Simulation summary

Nd3Cu2GeTaTe4S3O28 (P1) / r2SCAN+U / formation enthalpy -1.99 eV/atom
Sc2BiSb (R-3m) / r2SCAN+rVV10 / formation enthalpy -0.99 eV/atom
MgSeO3 (C2/c) / HSE06 / calculated bandgap energy 5.57 eV
Ba2SrMg2Cu2P4 (P-3m1) / HSE06 / magnetic moment per atom 0.00 μB per atom
Pr4Ru3Rh12Hg9B8 (Cmmm) / r2SCAN / volume 16.4 Å³ per atom
6H-RbMgCl3 (P63/mmc) / HSE06 / calculated bandgap energy 6.34 eV
Nb4Pt5Sn5 (I-4) / r2SCAN / magnetic moment per atom 0.00 μB per atom
Mg4MnTaN6 (C2) / r2SCAN / formation enthalpy -0.99 eV/atom
BaPbAl4O2(BO3)4 (P21/m) / r2SCAN / calculated bandgap energy 3.86 eV
CoPd2 (I4/mmm) / r2SCAN / magnetic moment per atom 0.90 μB per atom
Mg3In2Si3O12 (Pnma) / r2SCAN / theoretical density 4.18 g cm⁻³ / ΔE vs. competing phases 21 meV/atom / cohesive energy per atom 5.65 eV/atom
YZrGe2 (P21/m) / r2SCAN+rVV10 / rigidity modulus 64 GPa / modulus of elasticity in tension 159 GPa
PbB2O4 (P2/c) / r2SCAN / volume 12.1 Å³ per atom
K2SnO2 (P212121) / r2SCAN / bulk modulus 25 GPa
VNiRh (Imm2), (001) surface plane / r2SCAN / specific surface energy 2.53 J/m^2
BaYO2 (P63/mmc) / r2SCAN+rVV10 (remark: the magnetic order is undecided) / magnetic moment per atom 0.15 μB per atom
Li2Mo2O7 (C2/c) / r2SCAN+U+rVV10 / rigidity modulus 20 GPa / modulus of elasticity in tension 49 GPa
Y5N3Te3 (Cmcm) / HSE06 / calculated minimum direct band gap 1.71 eV / bandgap calculated with spin–orbit coupling (SOC) 1.60 eV
Th5Be4Ga2Si5 (P3m1) / r2SCAN / theoretical density 7.69 g cm⁻³ / cohesive energy per atom 5.23 eV/atom / N(EF) 0.22 per eV per atom
Tb2C2Te (C2/c) / r2SCAN / volume 20.3 Å³ per atom
Ag15Sn7TcBSe8S16 (P1) / r2SCAN+rVV10 / magnetic moment per atom 0.00 μB per atom
Nd2PdO4 (P21/c), treated as non-magnetic / r2SCAN / theoretical density 7.53 g cm⁻³ [measured: Nd2PdO4 (I4/mmm): density = 7.654 g/cm³ (X-ray density, X-ray powder diffraction)]
Ca5Au2Tl4 (Pbam), (100) surface plane / r2SCAN / work function 3.19 eV
La4Pd2ThTe8 (Pm) / r2SCAN+rVV10 / volume 31.8 Å³ per atom
AgVWO6 (P-1) / DD-r2SCANH with spin-orbit coupling / bandgap difference (lowest direct − fundamental, DD-r2SCANH) 0.00 eV
Li2Pd2Be (R-3m), (0001) surface plane / r2SCAN / work function 2.52 eV
BaLaAgTe3 (Cmcm), neutral tellurium vacancy (V_{Te}) / r2SCAN+rVV10 / vacancy-induced Δμ_tot 0.00 μ_B
BaMg2GaAlN4 (I-4) / an estimate of Ce³⁺'s light (PBEsol ΔSCF and a learned potential's force constants) / estimated Ce³⁺ Stokes shift 0.15 eV / estimated spectral width of each of the two luminescence bands of trivalent cerium at 300 K 155 meV
SbSiAsO6 (P312) / r2SCAN+D4 / theoretical density 5.46 g cm⁻³
MgBeSe2 (Pna21), As on Se's site / the study of a defect (r2SCAN, against HSE06's band edges) / ΔHf of the defect at EF = E_VBM + Eg/2 in its most favorable growth limit 0.60 eV
Ba2PdSi (R3m) / r2SCAN+rVV10 / rigidity modulus 6 GPa / modulus of elasticity in tension 16 GPa
MnCo5Pt4 (Cmcm) / r2SCAN / volume 13.2 Å³ per atom